First-principles data

RbCa2AsSe in I-4m2 by r2SCAN -> calculated smallest direct gap 1.155 eV
VZr7N8 in P-3m1 by SevenNet-0 (machine-learned potential) -> energy of formation -1.3 eV/atom
ZrWO5 in I4mm by PBEsol -> energy of formation -2.6 eV/atom
InGaP2 in P-4m2, on the lattice of InGaAs2 by PBEsol -> lowest optical phonon at the zone centre (negative if imaginary) 84.74 cm⁻¹
smithsonite (zinc(II) carbonate), -2% biaxial strain in the (10-10) plane by PBE (remark: doubtful) -> mean in-plane stress, positive in tension -3.903 GPa
ordered In0.25Sc0.5Al0.25N in P2/m by PBE -> shear modulus (Hill average) 117.8 GPa, Young's modulus (Hill average) 294.8 GPa, Poisson's ratio (Hill average) 0.251, longitudinal speed of sound in a polycrystal 8.149 km/s, transverse speed of sound in a polycrystal 4.701 km/s
AlVAs2I2 in Cm by LDA (remark: doubtful: it includes the strain energy of another functional's geometry) -> energy of formation -0.3 eV/atom
HfTaS2Te2, sheet, +1% biaxial strain in its plane by PBEsol -> work function 4.6 eV
Ce2RuAlO6 in P4/mmm by SevenNet-l3i5 (machine-learned potential) -> volume 12 Å³/atom
W4S7Se in P3m1, +1% biaxial strain in the (0001) plane by PBE+D3(BJ) -> strain normal to the (0001) plane -0.326 %
GeSi2 in P-3m1, +1.2% uniaxial strain along [1-100] by PBEsol -> volume 21 Å³/atom
RbCuTiN2 in P-4m2 by PBEsol -> volume 16 Å³/atom
orthorhombic LaInO3 in Pnma by PBE -> longest distance from In to its first shell of neighbours 2.219 Å
ordered MoSe1.5Te0.5 in P3m1 by GW (G0W0 from PBE) (remark: doubtful) -> calculated band gap 1.0 eV; vs observed: MoSe1.5Te0.5 (alloy, P63/mmc): optical gap 1.42 eV (1 layer, photoluminescence peak)
LiCuS2 in Pnnm by MACE-MPA-0 (machine-learned potential) -> energy of formation -0.5 eV/atom
h-boron nitride by LDA -> volume 9 Å³/atom; vs observed: volume 9.04 Å³/atom (diffraction)
Zn3SeTe2 in P3m1 by LDA -> hole mass (harmonic mean over directions) 0.182 m_e, shear modulus (Hill average) 27.89 GPa, Young's modulus (Hill average) 72.49 GPa, elastic constant C11 103.6 GPa, elastic constant C12 41.20 GPa
FePtAs in P-62m, -2.4% biaxial strain in the (0001) plane by PBE -> density of states within about 0.2 eV of the Fermi level 1.181 states/eV per atom, spin polarisation near the Fermi level -61.98 %, largest spin moment on one atom 2.624 μB, energy relative to the unstrained cell 8.393 meV/atom, mean in-plane stress, positive in tension -2.911 GPa
La2TiFeO6 in R-3, -2% biaxial strain in the (0001) plane by SevenNet-l3i5 (machine-learned potential) -> energy relative to the unstrained cell 7.802 meV/atom, mean in-plane stress, positive in tension -4.949 GPa
monoclinic GaAlO3 by PBE -> volume 10 Å³/atom
YSc2In2N5 in R-3m, -1% biaxial strain in the (11-20) plane by PBEsol -> lattice constant c 38.90 Å, density 6.551 g/cm³, mean distance to the nearest neighbour 2.273 Å, shortest distance from N to its first shell of neighbours 2.234 Å, longest distance from N to its first shell of neighbours 2.338 Å, strain normal to the (11-20) plane 0.610 %
TaV2WO8 in Cmm2 by r2SCAN (remark: not the ground state; doubtful) -> volume 11 Å³/atom
alpha-dirhodium trioxide, -1.5% biaxial strain in the (10-10) plane by PBE -> calculated band gap 0.5 eV; vs observed: unstrained Rh2O3 (I, R-3c): band gap 1.4 eV
FeNi2 in I4/mmm by EAM (force field) (remark: without LO-TO splitting) -> top optical phonon 431 cm-1
ferric niobate (FeNbO4) in Cmmm, spins ferromagnetic by LDA -> calculated band gap 0.0 eV; vs observed: FeNbO4 (phase not stated): optical gap 2.05 eV (indirect, photoelectrolysis quantum efficiency)
SbGaP2 in P3m1 by PBE -> density of states within about 0.2 eV of the Fermi level 0.369 states/eV per atom
barium ferroniobate (Ba2FeNbO6) in P4/mmm, +1.2% uniaxial strain along [001] by AM05+U (remark: not the ground state) -> net moment 0.5 μB/atom
titanium orthosilicate (TiSiO4) in Cmmm, +1.6% biaxial strain in the (010) plane by LDA -> calculated band gap 1.0 eV
delta-MoN in P63mc, +0.8% biaxial strain in the (0001) plane by PBEsol -> density of states within about 0.4 eV of the Fermi level 0.392 states/eV per atom, energy relative to the unstrained cell 2.337 meV/atom, mean in-plane stress, positive in tension 4.980 GPa
ordered Hf0.5Zr0.5 in P-6m2, +1% biaxial strain in the (0001) plane by PBEsol -> volume 22 Å³/atom
SnPbTeSe in Cm by SevenNet-0 (machine-learned potential) (remark: doubtful) -> volume 31 Å³/atom
ordered Mg0.25Cd0.5Zn0.25O in Pm by SevenNet-0 (machine-learned potential) -> energy of formation -1.5 eV/atom